[LDA] Ag1 Bi1 F4 (Cmmm): theoretical band gap = 1.4 eV
[WC] SiO2 (P6222), at 6 GPa: theoretical band gap = 5.6 eV; vs experimental value: SiO2 (α-quartz, P3121) at ambient pressure: band gap = 8.9 eV
[GW (G0W0 from PBE)] Se (R-3): theoretical band gap = 2.0 eV; vs experimental value: band gap = 1.9 eV (rhombohedral (Se6 rings))
[r²SCAN+rVV10] Mo1 Se1 Te1 (P-6m2), +1.5% equibiaxial strain in (0001): theoretical band gap = 0.4 eV
[HSEsol] Bi1 In1 O6 Pb2 (Fm-3m): theoretical band gap = 0.9 eV
[HSE06] ordered In0.5Ga0.25Al0.25As (Pm), -3% equibiaxial strain in (100): theoretical band gap = 0.7 eV
[PBE] Al3 Pt5 (Pbam), -1.2% equibiaxial strain in (001): theoretical band gap = 0.0 eV
[PBEsol] N5 V3 (Cmcm): theoretical band gap = 0.0 eV
[HSE06] Cr1 O4 Ta1 (Cmmm), -3% equibiaxial strain in (001) (remark: doubtful: the step to a band edge, which was taken from another method's bands, may not hold here): theoretical band gap = 2.3 eV; vs experimental value: unstrained Cr1 O4 Ta1 (alloy, P42/mnm): band gap = 2.82 eV (UV-vis diffuse reflectance)
[HSE06@PBE] rock-salt AgCl (Fm-3m): theoretical band gap = 2.3 eV; vs experimental value: band gap = 3.25 eV (0 K, indirect)
[HSE06+D3(BJ)-ATM] ordered Hf0.25Zr0.75Se2 (P-3m1), -0.8% equibiaxial strain in (0001) (remark: doubtful: the step to a band edge, which was taken from another method's bands, may not hold here): theoretical band gap = 0.6 eV
[PBEsol] Os1 Se1 Te1 (Pmn2_1), lattice parameters set to FeTeSe values: theoretical band gap = 0.5 eV
[PBEsol] ordered ZnS0.6Se0.4 (R3m), [1-100] axis strained uniaxially by +1%: theoretical band gap = 1.1 eV
[PBE+D3(BJ)] ordered W0.25Mo0.75S0.75Se1.25 (P3m1), ε_biax = +3% in the (0001) plane, all other strains zero: theoretical band gap = 0.4 eV
[rVV10] Se1 Sn1 (Pnma), lattice parameters set to SnS values: theoretical band gap = 0.2 eV; vs experimental value: unstrained Se1 Sn1 (orthorhombic GeS type, Pnma): band gap = 0.9 eV
[HSE06@PBE] ordered Si0.25Ge0.75O2 (Immm), -3% equibiaxial strain in (001): theoretical band gap = 4.6 eV